We ran r²SCAN+SOC on a (101̄1)-oriented potassium tantalum oxide surface (R3̄) (13.6-Å-thick slab) and found that its theoretical smallest direct gap is 4.909 eV. Experiment gives bulk KTaO3 (Pm-3m) a smallest direct gap of 4.15 eV (295 K, spectroscopic ellipsometry).

We ran HSE06 on the (010) surface of Ga5AlN3Sb3 (Cm) (16.7 Å film) and found that its theoretical smallest direct gap is 1.611 eV.

We ran HISS+SOC on a two-dimensional (2D) nanosheet of BiSb₃S₃Te₃ (Pm) (number of layers: 2) and found that its theoretical smallest direct gap is 0.820 eV.

We ran PBEsol on a (010)-oriented Cu₂ZnSnSeTe₃ surface (Cm) (12.7-Å-thick slab) and found that its theoretical smallest direct gap is 0.442 eV.

When Cs₂Sb (Pnma) is calculated with HSE06, the theoretical smallest direct gap is 0.816 eV.

We ran HISS on a (112̄0)-oriented Ac₂S₂Te surface (P3̄m1) (4.8-Å-thick slab) and found that its theoretical smallest direct gap is 3.230 eV.

We ran HSE06 on the (010) surface of BiSb3Te6 (P21/m) (4.3 Å film) and found that its theoretical smallest direct gap is 1.583 eV. Measurements on bulk BiSb3Te6 (alloy, R-3m) find a band gap of 0.17 eV (FTIR absorption edge).

When a (001)-oriented NaAsS₂ surface (C2/c) (8.2-Å-thick slab) is calculated with rSCAN, the theoretical smallest direct gap is 1.311 eV. In experiments on bulk NaAsS2 (P21/c), the band gap is 2.23 eV.

When the (110) surface of HgZnTe2 (I-42d) (13.4 Å film) is calculated with HSE06, the theoretical smallest direct gap is 1.590 eV.

We ran HISS+SOC on the (100) surface of Rb2MgHF3 (Immm) (4.0 Å film) and found that its theoretical smallest direct gap is 5.224 eV.

When a two-dimensional (2D) nanosheet of Re₂SSe₃ (P1̄) (1L) is calculated with HSE06+D3, the theoretical smallest direct gap is 2.019 eV.

We ran HSE06 on a (112̄0)-oriented MgLaCuP₂ surface (P3m1) (6.2-Å-thick slab) and found that its theoretical smallest direct gap is 1.284 eV.

We ran sX-LDA on PbCd₂STe₂ (P3m1) and found that its theoretical smallest direct gap is 1.735 eV.

When ScIn2AlN4 (R3m) is calculated with PBEsol, the theoretical smallest direct gap is 1.657 eV.

When AuTlS₂ (P4/mbm) is calculated with HSE06, the theoretical smallest direct gap is 1.427 eV and the harmonic average of the effective mass of holes over crystal directions is 0.501 m0.

We ran HSE06 on FrCuO (Cmcm) and found that its theoretical smallest direct gap is 2.089 eV and its harmonic average of the effective mass of holes over crystal directions is 0.946 m0.